Simulation summary

GeSiO4 in Pmn21
functional: SevenNet-l3i5 (machine-learned potential)
volume: 9 Å³/atom

cubic La₄PN₃ in No. 221
functional: DFT-PBE
volume: 21 Å³/atom

D022 Al₃Ti
functional: MACE-MPA-0 (machine-learned potential)
volume: 16 Å³/atom

monoclinic CuScO₂ in No. 12
functional: LDA+U
volume: 12 Å³/atom
observed: CuScO2 (P63/mmc): volume 12.79 Å³/atom (300 K, diffraction)

cotunnite (PbCl₂)
functional: PET-MAD-S 1.6 (machine-learned potential)
volume: 27 Å³/atom
observed: volume 25.91 Å³/atom (diffraction)

Rh2Cu in I4/mcm
functional: DFT-PBE
volume: 14 Å³/atom

B2 CdAg
functional: DFT-PBEsol
volume: 18 Å³/atom
observed: volume 18.46 Å³/atom (diffraction)

rhombohedral OsLiO₃ in No. 167
functional: SevenNet-0 (machine-learned potential)
volume: 10 Å³/atom

monoclinic GeSn₂N₄ in No. 11
functional: DFT-PBEsol
volume: 15 Å³/atom

triclinic Al₂Ga₄As₅P in No. 1
functional: MACE-MPA-0 (machine-learned potential)
volume: 23 Å³/atom

rhombohedral SbI3 in R-3
functional: PET-MAD-S 1.6+D3(BJ) (machine-learned potential)
volume: 41 Å³/atom
observed: volume 42.20 Å³/atom (diffraction)

AlB2-type TiB2 in P6/mmm
functional: MACE-MPA-0 (machine-learned potential)
volume: 9 Å³/atom
observed: volume 8.59 Å³/atom (diffraction)

α-quartz SiO2 in P3221
functional: SevenNet-l3i5 (machine-learned potential)
volume: 13 Å³/atom
observed: volume 12.55 Å³/atom (diffraction)

tetragonal ordered Mg₀.₅Hg₀.₅Se in No. 115
functional: PBEsol+D3(BJ)
volume: 27 Å³/atom

tetragonal VTaSe₈ in No. 89
functional: DFT-PBEsol
volume: 21 Å³/atom

monoclinic Hg₃Cd₂Se₂Te₃ in No. 8
functional: Stillinger-Weber (force field)
volume: 31 Å³/atom

orthorhombic Nb₂CN in No. 44
functional: DFT-PBEsol
volume: 11 Å³/atom

CdGeFe4O8 in F-43m
functional: DFT (LDA)
volume: 11 Å³/atom

trigonal MoTaN₂ in No. 164
functional: DFT-PBEsol
volume: 10 Å³/atom

tetragonal ordered Hf₀.₅Zr₀.₅O₂ in No. 119
functional: DFT-PBE
volume: 14 Å³/atom

monoclinic Hg₂Cd₂SeTe₃ in No. 8
functional: Stillinger-Weber (force field)
volume: 32 Å³/atom

rhombohedral AlGaNAs in No. 160
functional: PET-OMAD-S (machine-learned potential)
volume: 16 Å³/atom

trigonal ordered ZnSe₀.₅Te₀.₅ in No. 156
functional: PET-MAD-S 1.6 (machine-learned potential)
volume: 26 Å³/atom

cubic ZnS
functional: PET-OMat-S+D3(BJ) (machine-learned potential)
volume: 19 Å³/atom
observed: volume 19.09 Å³/atom (diffraction)

TaMoSe4 in Cm
functional: rVV10
volume: 22 Å³/atom

trigonal Zn₄SSe₂Te in No. 156
functional: PET-MAD-S 1.6 (machine-learned potential)
volume: 23 Å³/atom

In3Al2P5 in R3m
functional: DFT-PBEsol
volume: 23 Å³/atom

Pb2Sn2Se3S in I4/mmm
functional: DFT-r2SCAN
remark: doubtful: the cell's symmetry or starting geometry may have kept it from a lower structure
volume: 28 Å³/atom

hexagonal Ga₂AlB₃N₃P₃ in No. 189
functional: PBEsol+D3(BJ)
volume: 14 Å³/atom

NaHgH3 in Pm-3m
functional: WC
volume: 12 Å³/atom

monoclinic ordered Ta₀.₅Nb₁.₅O₅ in No. 6
functional: MACE-MPA-0 (machine-learned potential)
volume: 18 Å³/atom

Pt2In3Al in Cmmm
functional: DFT-PBEsol
volume: 20 Å³/atom